First-principles data

According to r2SCAN+SOC, Ge on the C site (GeC) in Ti₄InSiC₂ [P6̄m2] (1 in 8) has an electronic density of states near the Fermi level (within about 0.4 eV) of 0.413 states/eV per atom. At the r2SCAN+SOC level, a (112̄0)-oriented SrAu₃ surface [R3̄m] (11.7 Å film) shows an electronic density of states near the Fermi level (within about 0.2 eV) of 0.327 states/eV per atom. According to MACE-MPA-0 (machine-learned potential), Pb2SiO4 [Pnma] has a maximum zone-centre phonon frequency ω_max of the modelled cell of 875.5 cm-1. According to PET-OMAD-S (machine-learned potential), a neutral Rh-on-Ca antisite in Ca2RhZn3 [R-3m] (24-atom cell, from the pure elements) has a defect formation energy of 0.32 eV. According to r2SCAN, Li on the Mg site (LiMg) in Mg₂Pt₉Sb [P4/mmm] (1 in 8) has an energy of substitution of 0.91 eV. At the optB88-vdW level, Bi on the Mg site (BiMg) (6-fold site) in majindeite (Mg₂Mo₃O₈) (1 in 4) (remark: doubtful: it includes the strain energy of another functional's geometry) shows an energy of substitution of 4.63 eV. According to MGGAC, a (100)-oriented Ti₂VC₃ surface [I4/mmm] (4.5 Å film) (remark: doubtful) has an electronic density of states near the Fermi level (within about 0.2 eV) of 0.408 states/eV per atom. According to r2SCAN, Hf₂ZrRhAu₂Al₃ [Amm2] has a unit cell dimension a of 4.104 Å, a b lattice parameter of 11.67 Å and a cell length c of 6.698 Å. According to r2SCAN+SOC, a (112̄0)-oriented SrY₂S₃ surface [P3̄m1] (5.9 Å film) has a computed bandgap energy of 0.00 eV. According to r2SCAN, a neutral Se monovacancy (VSe) (site 3 of 3) in Pb₃SnSSe₃ [Pmm2] (32-atom cell, from the pure elements) (remark: doubtful) has a defect formation energy of 2.17 eV. According to HSE12, La2Y3 [R-3m] has a computed bandgap energy of 0.00 eV. According to PET-MAD-S 1.6 (machine-learned potential), a (101)-oriented RhPt₂ surface [I4₁/amd] (7.6 Å film) has a γ_surf of 2.31 J m-2. At the r2SCAN level, Ir substituting for Ti in NiAs-type TiSe [P63/mmc] (1 in 18) (remark: doubtful: the cells may differ in a second way, such as a distortion that only some of them made, so their differences needn't come from the stated change) shows an energy of substitution of 3.08 eV. At the r2SCAN level, a neutral Sn vacancy (next to 4 Si) in SnSi4C [Cm] (36-atom cell) shows an average nearest-neighbor outward relaxation at the defect site of -0.349 Å and a largest displacement of a host atom of 0.614 Å. At the r2SCAN level, a neutral Rh monovacancy (VRh) in CaRh₄P₃ [P4/mmm] (32-atom cell, from the pure elements) shows a defect formation energy of 1.70 eV. According to PBEsol, a neutral Ga self-interstitial (Gaᵢ) in Y₃Ru₃Ga₈ [C2/m] (28-atom cell) has an electronic density of states near the Fermi level (within about 0.4 eV) of 0.490 states/eV per atom. At the BEEF-vdW level, YSc4Pd5 [P4/mmm] shows an electronic density of states near the Fermi level (within about 0.2 eV) of 0.658 states/eV per atom. At the optPBE-vdW level, Ag2Zn8Ga [C2/m] (remark: doubtful: it includes the strain energy of another functional's geometry) shows a formation energy per atom of 0.03 eV/atom. According to r2SCAN, a neutral Na-on-K antisite (20-fold site) in K3NaP2O6F2 [P-3m1] (28-atom cell, from the pure elements) has a defect formation energy of 0.38 eV. According to PBEsol, Ta2Ru5As [Pbam] has an electronic density of states near the Fermi level (within about 0.4 eV) of 0.495 states/eV per atom. According to r2SCAN, the (10-11) surface of RhPt2Sn4 [R-3m] (7.2 Å film) has an electronic density of states near the Fermi level (within about 0.2 eV) of 0.445 states/eV per atom. Experimentally, LiCu3TiTe4 (P-43m) has a band gap of 1.34 eV (powder, diffuse reflectance). According to HSE06, LiCu₃TiTe₄ [P4̄3m] has a computed largest gap near E_F of 1.754 eV and a computed E_LUMO − E_HOMO of 1.754 eV. At the HSE06+D3 level, a sheet of Sn2TeSe6 [C2/m] (2 layers) shows a mean distance to the closest neighbouring atom of 2.708 Å, a vertical height h between the lowest and highest atoms of 9.693 Å and an average layer spacing d_avg of 6.439 Å. According to r2SCAN+D3(BJ), a sheet of GaS [C2/m] (2 layers) has a conduction-band effective mass of 0.31 m0.